r2SCAN+rVV10 run on PtSbAs (P2_13) finished: calculated E_gap = 0.19 eV
r2SCAN, with independent particles run on Ca5MgZn8O2N8 (P6_3mc), gap: own, wavelength: 193, period: 100, width: 30, height: 150 finished: Re(ñ) of the film at 193 nm = 2.07, extinction coefficient k of the film at 193 nm = 1.21
r2SCAN+rVV10 run on Nb5AlSn2 (I4/mcm) finished: calculated density = 8.24 g/cm^3, energy above the convex hull of competing phases = -29 meV per atom, E_coh = 5.84 eV atom⁻¹, DOS(EF) = 0.56 per eV per atom
derived from AMSET without the carriers' screening of phonons (r2SCAN's bands fitted to HSE06's, with spin-orbit coupling), and from the phonons' Boltzmann equation (r2SCAN+rVV10) run on Cu2ZnGeTe4 (Pc), temperature: 300 finished: p-type zT_max at 600 K with κ_lat extrapolated from 300 K = 0.41
r2SCAN run on MoIr (P-6m2) finished: average volume per atom = 14.7 Å³ per atom [lab value: MoIr (Pmma): volume = 14.64 Å³/atom (diffraction)]
r2SCAN run on Cs2Cr3Hf4Si3O24 (C2) finished: magnetic moment per atom = 0.00 μB per atom
r2SCAN, harmonic run on Ba2Nb3O9 (P-3m1) finished: softest optical mode frequency at the Γ point (r2SCAN, negative for an unstable mode) = 117 1/cm, r2SCAN frequency of the highest-lying Γ phonon before the LO-TO correction = 772 1/cm, lowest cell-doubling phonon frequency (r2SCAN, negative if imaginary) = 79 1/cm, max. imag. phonon freq. (r2SCAN, listed as negative, 0 if none) = 0 1/cm, maximum phonon wavenumber at the r2SCAN level = 811 1/cm, r²SCAN mean phonon frequency = 320 1/cm
r2SCAN run on LaAlN2 (Pna2_1) finished: calculated density = 5.35 g/cm^3, energy above the convex hull of competing phases = 125 meV per atom, E_coh = 5.75 eV atom⁻¹